Calculated properties

In₄GaN₅ (Imm2, orthorhombic) by PET-OMAD-S (machine-learned potential) -> θD from the mean sound velocity 393.6 K
Na₃GdBr₆ (R3, rhombohedral), +1.5% uniaxial strain along [0001], other dimensions held by PBE -> maximum local spin moment 6.765 μB, strain-induced change in total energy 0.463 meV/atom, stress along the uniaxial loading direction (positive for tension) 0.362 GPa
lithium niobate (Pna2₁, orthorhombic), +2.4% biaxial strain in the (001) plane by PBEsol -> strain-induced change in total energy 7.368 meV/atom, mean biaxial stress (tension positive) 4.010 GPa
NaMgBO₃ (C2/c, monoclinic) by CHGNet 0.3.0 (machine-learned potential) -> average volume per atom 10 A^3/atom [experimental value: volume = 10.02 Å³/atom (295 K, diffraction)]
MnFePtNi (Pmmm, orthorhombic) by PBE -> electronic DOS in a window of about ±0.2 eV centered on the Fermi energy 1.094 states/eV per atom, spin polarization P close to the Fermi level -38.66 %, maximum local spin moment 3.225 μB
Li₂Sr₂Mg₂O₅ (P3̄m1, trigonal) by PBE -> lattice parameter a 3.343 Å, unit-cell edge length c 13.70 Å, density 3.979 g/cm³, ⟨dNN⟩ 2.227 Å
YSc₂InN₄ (R3̄m, rhombohedral), -3.6% uniaxial strain along [0001], other dimensions held by PBEsol -> calculated minimum direct band gap 1.528 eV
InAl3PAs3 (Pm), -0.8% uniaxial strain along [001] by PBEsol -> lattice parameter a 6.642 Å, lattice parameter b 4.051 Å, unit-cell edge length c 6.942 Å, density 4.014 g/cm³, ⟨dNN⟩ 2.441 Å, minimum distance from Al to its nearest neighbors 2.397 Å
half-Heusler TiNiGe (F-43m) by PBE -> heat of formation -0.7 eV atom⁻¹
perovskite barium stannate by PBEsol (remark: without LO-TO splitting) -> ω_max(Γ) 611 cm-1 [experimental value: highest zone-centre phonon = 723 cm⁻¹ (cubic perovskite, single crystal, LO3 mode, flux-grown, far-IR spectroscopy)]
YCo₄B (P6/mmm, hexagonal) by PBE -> lattice parameter a 5.009 Å, unit-cell edge length c 6.815 Å [experimental value: a = 5.026 Å (CeCo4B type, 298 K)]
Co3PtSi4 (R3) by PBEsol -> heat of formation -0.6 eV atom⁻¹